| formula | symmetry | system | functional | remark | result | expt. |
|---|---|---|---|---|---|---|
| Ni2GeO4 | Fd-3m | - | mBEEF | - | strong optical absorption onset E_onset at 10 μm⁻¹ 2.919 eV; reflectivity at 589 nm 15.11 %; RI at 589 nm 2.272; 589 nm extinction coefficient 0.000; RI at 193 nm 1.742; 193 nm extinction coefficient 1.132 | - |
| Cu2O | Fd-3m | - | WC | - | cell volume per atom 24.2 Å^3/atom | Cu2O (Pn-3m): volume 12.96 Å³/atom (diffraction) |
| Mn2MoSeTe5 | Cm | - | vdW-DF-cx | doubtful | DOS within ~0.2 eV of EF 0.708 states/eV per atom; degree of spin polarisation around EF -37.10 %; maximum atom-resolved spin moment 2.998 μ_B | - |
| ordered Cs0.25Rb0.75GdS2 | R-3m | - | HSE | - | stiffness matrix element C33 77.57 GPa; stiffness matrix element C44 23.78 GPa; maximum atom-resolved spin moment 7.019 μ_B; ν_VRH 0.246; longitudinal acoustic velocity (polycrystalline average) 4.116 km/s; aggregate shear-wave velocity VS 2.389 km/s | - |
| PdTe | Fm-3m | +1% biaxial strain in the (001) plane | optB88-vdW | - | theoretical E_gap 0.00 eV | unstrained PdTe (P63/mmc): band gap 0 eV (a metal, no gap) |
| Cu2HgGeSe3Te | Aem2 | - | r²SCAN | - | energy relative to the Cm ordering 0.969 meV/atom | - |
| Pb2Zn3S2Se3 | Imm2 | on the lattice of Cd2Zn3S2Se3 | TASK | - | theoretical E_gap 0.73 eV | - |
| Al6N5As | R3 | +1% biaxial strain in the (0001) plane | rSCAN | - | electron band mass 0.26 m_0 | - |